We ran r²SCAN on TiGaRuIr [R-3m] (4 + 4 superlattice) and found that its computed band gap is 0.00 eV.

We ran PBEsol on In [R-3m] and found that its volume is 26.0 Å³ per atom. Measurements on In (I4/mmm) find a volume of 26.02 Å³/atom (diffraction).

When MnRhZn2 [P4/mmm, #123] is calculated with PBEsol+DMFT, the largest lasting moment of a d shell in the paramagnet is 3.460 μB and the largest instantaneous moment of a d shell is 3.592 μB.

We ran BLYP on Ti2CdAu [P4mm, #99] (SL with (m, n) = (1, 1)) (remark: doubtful: the average over energy may be far from the value at the Fermi level itself, and can even change the other way) and found that its density of states within about 0.4 eV of the Fermi level is 0.872 states/eV per atom.

When Fe6ScAlN [P4mm, #99] (SL with (m, n) = (1, 1)) is calculated with HSE06, the largest spin moment on one atom is 2.800 μB.

When SnPbO2 [Pm] (1 + 1 superlattice) is calculated with rev-vdW-DF2, the hole mass (harmonic mean over directions) is 1.407 m_e.

When V2SnSb [Pmma, #51] (SL with (m, n) = (2, 2)) is calculated with r²SCAN, the density of states within about 0.4 eV of the Fermi level is 0.650 states/eV per atom.

When Ge2HfZrO6 [Pm] (1 + 1 superlattice) is calculated with r²SCAN (remark: doubtful), the hole mass (harmonic mean over directions) is 1.960 m_e.